Experimentally, bulk PbSe (Fm-3m) has a band gap of 0.27 eV (powder, diffuse reflectance). At the rev-vdW-DF2 level, an atomically thin sheet of PbSe (lead selenide) [Cmcm, No. 63] (4 monolayers) shows a calculated energy band gap of 0.9 eV.
According to PET-OMat-S (machine-learned potential), a (110)-oriented surface of cristobalite-like germanium diselenide [I-42d, No. 122] (6.1 Å slab) has a surface energy per unit area of 0.4 J/m².
At the DFT (LDA) level, the (11-20) surface of Al2CS [R3m] (6.9 Å film) (remark: doubtful: it includes the strain energy of another functional's geometry) shows a surface energy per unit area of 1.4 J/m².
At the hybrid DFT (HSE06) level, ordered Sc<sub>0.5</sub>Ga<sub>0.5</sub>N [P3m1, No. 156] shows a calculated direct band gap of 3.431 eV.
At the optB88-vdW level, Hg<sub>3</sub>MgTe<sub>5</sub>Zn [Imm2, No. 44] (remark: doubtful: the gap is so narrow that the bands may be inverted) shows a m<sub>h</sub>* (harmonic average over directions) of 0.075 m_0.
At the PBE+D3(BJ) level, Hf<sub>3</sub>SSe<sub>7</sub>Ta [Cm, No. 8] shows an average interlayer spacing of 6.052 angstrom.
At the DFT-PBEsol level, F<sub>6</sub>K<sub>5</sub>Rb [C2/m, No. 12] shows a Voigt–Reuss–Hill shear modulus of 17.29 GPa, a VRH Young's modulus of 44.00 GPa, a highest Γ-point phonon frequency of the simulation cell of 255.7 cm-1, a formation energy referenced to the Fm-3m phases of KF and RbF of 3.656 meV/atom, a ν<sub>VRH</sub> of 0.272 and a longitudinal wave velocity of the polycrystalline aggregate of 4.411 km/s.
According to DFT-PBE, the (0001) surface of geikielite (MgTiO3) [R-3] (18.7 Å film) has a mean nearest-neighbour distance of 1.886 angstrom, a distance between the top and bottom atomic planes of the slab of 17.33 angstrom and a minimum nearest-neighbour distance of 1.754 angstrom.
In the lab, Si3N4 (amorphous) shows an electron affinity of 2.1 eV. According to DFT (LDA), a (0001)-oriented surface of beta-silicon nitride [P6<sub>3</sub>/m, No. 176] (7.3 Å slab) has a conduction band minimum below the vacuum level of 4.2 eV.
At the DFT (r2SCAN) level, a (010)-oriented surface of CoFe<sub>2</sub>Pt [Immm, No. 71] (8.5 Å slab) shows a work function φ of 4.9 eV.
At the HSE06@PBE level, a (110)-oriented surface of HfO<sub>6</sub>SiSr<sub>2</sub> [Fm-3m, No. 225] (10.9 Å slab) shows a calculated direct band gap of 2.903 eV.
At the MACE-MPA-0 (machine-learned potential) level, H<sub>2</sub>LaO<sub>2</sub>Y [P4/nmm, No. 129] shows a bulk modulus of 108 GPa.
At the DFT (r2SCAN) level, a (100)-oriented surface of Co<sub>2</sub>NiSi<sub>6</sub> [I4/mmm, No. 139] (5.6 Å slab) shows a surface energy per unit area of 1.9 J/m².
At the DFT-PBE level, a (111)-oriented surface of Ag<sub>3</sub>Ni [Pm-3m, No. 221] (6.8 Å slab) shows a work function φ of 4.7 eV.
According to WC, neutral Vac<sub>Sb</sub> (next to 3 Se and 3 Te) in a sheet of Sb<sub>2</sub>SeTe<sub>2</sub> (35-atom supercell) (remark: doubtful) has a work function φ of 5.6 eV.
At the DFT-PBEsol level, a (10-10)-oriented surface of AlCNbTi [P-3m1, No. 164] (8.0 Å slab) shows a mean nearest-neighbour distance of 2.254 angstrom, a distance between the top and bottom atomic planes of the slab of 6.867 angstrom and a minimum nearest-neighbour distance of 2.035 angstrom.
When CdP2 (I4122) is measured, a = 7.683, c = 4.46 Å (X-ray diffraction). At the DFT-PBEsol level, CdP<sub>2</sub> (cadmium diphosphide) [I4<sub>1</sub>22, No. 98] shows a cell length a of 7.671 angstrom and a c of 4.434 angstrom.
According to MACE-MPA-0 (machine-learned potential), a neutral Ag-on-Li antisite (next to 4 Al and 4 Li) in Li2AgAl [F-43m] (32-atom cell, from the pure elements) has a formation enthalpy of 0.0 eV.
According to DFT-PBE, ZrTa [Cmmm] (remark: doubtful: it includes the strain energy of another functional's geometry) has a formation energy per atom of 0.2 eV atom⁻¹.
In experiments on InTe (P63/mmc), the band gap is 2.1 eV (film, 1 layer, scanning tunnelling spectroscopy). At the LDA (VWN) level, InTe (indium monotelluride) [P6<sub>3</sub>/mmc, No. 194] shows a calculated energy band gap of 0.2 eV.
Measurements on Al2O3 (amorphous) find an electron affinity of 3 eV. According to DFT-PBE, a (110)-oriented surface of theta-alumina (8.6 Å slab) has a conduction band minimum below the vacuum level of 3.2 eV.
At the WC level, Mn2FeCo3Ni6 [Pmm2] shows a DOS within ~0.4 eV of E<sub>F</sub> of 1.121 states/eV per atom, a spin polarization near E<sub>F</sub> of -12.94 % and a largest single-site spin moment (m<sub>max</sub>) of 3.029 Bohr magnetons.
According to DFT (LDA), an atomically thin sheet of ordered Sn<sub>0.5</sub>Ge<sub>0.5</sub>S [Pmc2<sub>1</sub>, No. 26] (3 monolayers) (remark: doubtful) has a conduction band minimum below the vacuum level of 4.6 eV.
According to DFT-PBEsol, an atomically thin sheet of ordered WSe<sub>0.5</sub>Te<sub>1.5</sub> [C2/m, No. 12] (1-layer) (remark: doubtful: it includes the strain energy of another functional's geometry) has a formation energy per atom of -0.1 eV atom⁻¹.